ZrVO4 in I41/a
functional: r²SCAN+U
magnetization: 0.18 T

Mo2Rh in I4/mmm
functional: r2SCAN meta-GGA
Fermi-level DOS projected onto Mo 4d orbitals (per eV per Mo atom): 0.40
Fermi-level DOS projected onto Rh 4d orbitals (per eV per Rh atom): 0.28

CaLaPd5Ga2 in P4/mmm
functional: r2SCAN meta-GGA
bulk modulus: 101 GPa

Hf2FeIr in Fm-3m
functional: r2SCAN meta-GGA
shear modulus: 74.8 GPa
modulus of elasticity in tension: 198 GPa
Poisson ratio (ν): 0.32
ρ: 15 g/cc
bulk modulus of elasticity: 187 GPa
elastic anisotropy (universal index): 0.02

SrCuIn5 in P4/mmm
functional: r2SCAN meta-GGA
absorptive part of the interband relative permittivity at 0.5 eV: 84
absorptive part of the interband relative permittivity at 0.75 eV: 63
absorptive part of the interband relative permittivity at 1 eV: 44
absorptive part of the interband relative permittivity at 1.25 eV: 37
absorptive part of the interband relative permittivity at 1.5 eV: 35
absorptive part of the interband relative permittivity at 2 eV: 19

CaCeAc2P4 in P2/m
functional: r²SCAN+rVV10
conduction-band density-of-states effective mass: 0.59 m_e
effective DOS Nc (T = 300 K): 1.1e+19 per cm³
energy separation to the next conduction band: 0.15 eV
hole effective mass mp*: 0.73 m_e
mh* (DOS): 1.1 m_e
valence-band effective DOS at 300 K: 3.1e+19 per cm³

RbTiSn2Cl8 in P-1
functional: r²SCAN+U+rVV10
conduction-band density-of-states effective mass: 10 m_e
effective DOS Nc (T = 300 K): 8.1e+20 per cm³
energy difference from the first conduction band to the next with the same spin: 0.02 eV
exchange splitting between the conduction band minima of the two spin channels: 0.45 eV
hole effective mass mp*: 3.5 m_e
mh* (DOS): 3.4 m_e

rock-salt KF
functional: r2SCAN meta-GGA
enthalpy of formation: -2.93 eV atom⁻¹
experimental value: formation enthalpy -567 kJ/mol (298.15 K, National Bureau of Standards evaluated thermochemical data)

Pd7ZnSb2As2 in I4/mmm
functional: r2SCAN meta-GGA
intensity reflection coefficient at 450 nm: 61 %
intensity reflection coefficient at 550 nm: 65 %
intensity reflection coefficient at 633 nm: 68 %
intensity reflection coefficient at 650 nm: 69 %

MnNi5Ge in P4/mmm
functional: r2SCAN meta-GGA
absorption cross section per unit volume of a small sphere in water from 400 to 700 nm: 14 μm²/μm³
absorption cross section per unit volume of a small sphere in water from 700 to 1350 nm: 4.3 μm²/μm³

ZnCoF4 in C2/c
functional: HSE06 hybrid DFT
magnitude of the largest Co magnetic moment within atomic spheres: 2.65 μ_B

ScAu4Zn2Al in R-3m
functional: r2SCAN meta-GGA
shear modulus: 27.0 GPa
modulus of elasticity in tension: 75.1 GPa
Poisson ratio (ν): 0.39
ρ: 12.3 g/cc
bulk modulus of elasticity: 112 GPa
elastic anisotropy (universal index): 1.1